Computed values

When SrCuZnGa<sub>2</sub> (I-4m2) (with the lattice vectors of SrAuZnGa<sub>2</sub>) is calculated with vdW-DF-cx, the calculated band-gap energy is 0.00 eV. We ran r2SCAN+D4 on Al<sub>3</sub>NPAs (P3m1) (-1% [1-100] uniaxial strain) and found that its calculated band-gap energy is 0.00 eV. When Al<sub>3</sub>PAsSb (C222) is calculated with DFT-PBEsol, the calculated band-gap energy is 0.79 eV. When HfZrSn (P4/nmm) is calculated with HSEsol, the calculated band-gap energy is 0.00 eV. We ran hybrid DFT (HSE06) on MgScAg4 (F-43m) and found that its calculated band-gap energy is 0.00 eV. When Hf2GeN (P63/mmc) (+2.4% biaxial strain in the (0001) plane) is calculated with hybrid DFT (HSE06), the calculated band-gap energy is 0.00 eV. We ran DFT (r2SCAN) on Cu2B2S3Se (C2) (+2% biaxial strain in the (001) plane) and found that its calculated band-gap energy is 1.86 eV. We ran DFT (LDA) on L10 VPt and found that its calculated band-gap energy is 0.00 eV. We ran PBE0 on BaSeBr (Immm) and found that its calculated band-gap energy is 3.39 eV. When bcc V (-1.5% [111] uniaxial strain) is calculated with DFT (LDA), the calculated band-gap energy is 0.00 eV. Experiment gives unstrained V (Im-3m) a band gap of 0 eV (a metal, no gap). We ran r2SCANh+SOC on CuGeNO (Pmmn) and found that its calculated band-gap energy is 1.08 eV. When antiperovskite Mn<sub>3</sub>CuN (Pm-3m) is calculated with DFT (r2SCAN) (remark: not the ground state), the calculated band-gap energy is 0.00 eV. We ran DFT (r2SCAN) on AuAsO<sub>2</sub> (P2<sub>1</sub>/m) (+0.8% biaxial strain parallel to (001)) (remark: doubtful: this method may have relaxed the cell to another structure than the given one) and found that its calculated band-gap energy is 1.36 eV. We ran DFT (LDA) on InTe (R-3m) (-2.4% biaxial strain parallel to (0001)) and found that its calculated band-gap energy is 0.41 eV. As measured, unstrained InTe (tetragonal TlSe-type, I4/mcm) has a band gap of 0.4 eV (77 K, scanning tunnelling spectroscopy). When VMoN (P4/nmm) (with the lattice vectors of NbMoN) is calculated with hybrid DFT (HSE06), the calculated band-gap energy is 0.00 eV. We ran optB86b-vdW on Sc2Se (I4/mmm) and found that its calculated band-gap energy is 0.00 eV. We ran HISS on LiAg<sub>2</sub>Si (Fm-3m) and found that its calculated band-gap energy is 0.00 eV. When ordered MgS<sub>0.2</sub>Se<sub>0.8</sub> (I4/mmm) (-0.75% biaxial strain parallel to (001)) is calculated with DFT-PBEsol, the calculated band-gap energy is 1.91 eV. We ran DFT-PBEsol on CuAlSe<sub>2</sub> (P4<sub>2</sub>/m) and found that its calculated band-gap energy is 2.16 eV. When CuAlSe2 (I-42d) is measured, the band gap is 2.7 eV. When TiCr2 (Fd-3m) (+3% biaxial strain in the (001) plane) is calculated with revTPSS, the calculated band-gap energy is 0.00 eV. We ran HLE17 on RbCdInI6 (P312) and found that its calculated band-gap energy is 2.10 eV. When Pt<sub>4</sub>Pd<sub>3</sub>Si (I4/mmm) (applied [110]–[001] shear of +1.12%) is calculated with HSEsol, the calculated band-gap energy is 0.00 eV. We ran PBEsol+SOC on Sn2GePb5 (Pm) (+4.5% biaxial strain in the (001) plane, other dimensions held) and found that its calculated band-gap energy is 0.00 eV. We ran DD-RSH-CAM on ordered In<sub>0.5</sub>Al<sub>0.5</sub>P<sub>0.25</sub>As<sub>0.75</sub> (Fmm2) and found that its calculated band-gap energy is 1.72 eV. When Al2GaB2P5 (Cm) is calculated with hybrid DFT (HSE06), the calculated band-gap energy is 1.16 eV. When ferroelectric orthorhombic HfO<sub>2</sub> (-3% [001] uniaxial strain) is calculated with evGW0@r2SCAN, the calculated band-gap energy is 6.46 eV. Experimentally, HfO2 (phase not stated) has a band gap of 5.6 eV (approximate, gate dielectric). We ran hybrid DFT (HSE06) on ordered Sr<sub>0.5</sub>Ca<sub>0.5</sub>O (R-3m) (-4.5% biaxial strain in (11-20), no Poisson relaxation) and found that its calculated band-gap energy is 4.77 eV. When Ga<sub>2</sub>FeAsS<sub>3</sub> (Cm) (with the lattice vectors of Ga<sub>2</sub>AlAsS<sub>3</sub>) is calculated with AM05, the calculated band-gap energy is 0.00 eV. When CdTiWO6 (P312) is calculated with hybrid DFT (HSE06), the calculated band-gap energy is 4.26 eV. We ran HSE12 on Ba<sub>3</sub>In<sub>2</sub>O<sub>6</sub> (I4/mmm) (applied [110]–[001] shear of +4.5%) and found that its calculated band-gap energy is 2.54 eV. In experiments on unstrained Ba3In2O6 (tetragonal, I4/mmm), the band gap is 2.8 eV (powder). We ran BEEF-vdW on Nb2MoZn (P4/mmm) (-0.75% uniaxial strain along [110]) and found that its calculated band-gap energy is 0.00 eV. When Nb3Mo3RuCu (Pmm2) is calculated with HSEsol, the calculated band-gap energy is 0.00 eV.